Calculated properties

Calculations on C15 CaAl2 (at a pressure of 1 GPa) with DFT-PBEsol yield a lattice constant a of 7.906 angstrom, a calculated density of 2.528 g/cm³, a mean NN distance of 2.956 angstrom, a d_min(Al–first shell) of 2.795 angstrom, a longest Al bond length in the first coordination shell of 2.795 angstrom and a volume change of -1.615 %. Measurements on CaAl2 (Fd-3m) at ambient pressure find a density of 2.405 g/cm³ (X-ray density). Measurements on CaAl2 (MgCu2 type, Fd-3m) at ambient pressure find a = 8.035 Å.

Calculations on Nb2O3Se (P3m1) (-3% isotropic strain within the (0001) plane) with PBE+D3(BJ) yield a lattice constant a of 2.973 angstrom, a cell length c of 10.59 angstrom, a calculated density of 6.410 g/cm³, a mean NN distance of 2.150 angstrom, a d_min(O–first shell) of 2.034 angstrom and a longest O bond length in the first coordination shell of 2.369 angstrom.

With rVV10, we obtain for Ge2VBiS5 (P3m1) a lattice constant a of 3.848 angstrom, a cell length c of 15.27 angstrom, a calculated density of 4.796 g/cm³, a mean NN distance of 2.638 angstrom, a d_min(Ge–first shell) of 2.698 angstrom and a longest Ge bond length in the first coordination shell of 2.778 angstrom.

With DFT-PBEsol, we obtain for Sn3S2Se (P-3m1) a lattice constant a of 4.112 angstrom, a cell length c of 10.06 angstrom, a calculated density of 5.627 g/cm³, a mean NN distance of 2.893 angstrom, a d_min(S–first shell) of 2.879 angstrom and a longest S bond length in the first coordination shell of 2.881 angstrom.

With DFT (r2SCAN), we obtain for Na2GeO3 (sodium metagermanate) (Cmc21) a lattice constant a of 10.86 angstrom, a lattice parameter b of 6.209 angstrom, a cell length c of 4.879 angstrom, a calculated density of 3.365 g/cm³, a mean NN distance of 1.924 angstrom and a d_min(Ge–first shell) of 1.725 angstrom. In experiments on it, a = 10.845, b = 6.224, c = 4.918 Å (diffraction, on the paper's own axes) and the density is 3.31 g/cm³ (295 K).

Calculations on In3AlSb4 (Pm) (+1% [100] uniaxial strain) with DFT-PBE yield a lattice constant a of 8.059 angstrom, a lattice parameter b of 4.588 angstrom, a cell length c of 15.15 angstrom, a calculated density of 5.089 g/cm³, a mean NN distance of 2.799 angstrom and a d_min(Al–first shell) of 2.725 angstrom.

Calculations on Ni2Ge (Pnma) with DFT-PBE yield a lattice constant a of 5.153 angstrom, a lattice parameter b of 3.833 angstrom, a cell length c of 7.278 angstrom, a calculated density of 8.780 g/cm³, a mean NN distance of 2.391 angstrom and a d_min(Ge–first shell) of 2.374 angstrom.

Calculations on Nb3AsP2 (Cm) with DFT (r2SCAN) yield a lattice constant a of 12.04 angstrom, a lattice parameter b of 3.389 angstrom, a cell length c of 10.09 angstrom, a calculated density of 6.984 g/cm³, a mean NN distance of 2.547 angstrom and a β (conventional cell) of 106.2 degrees.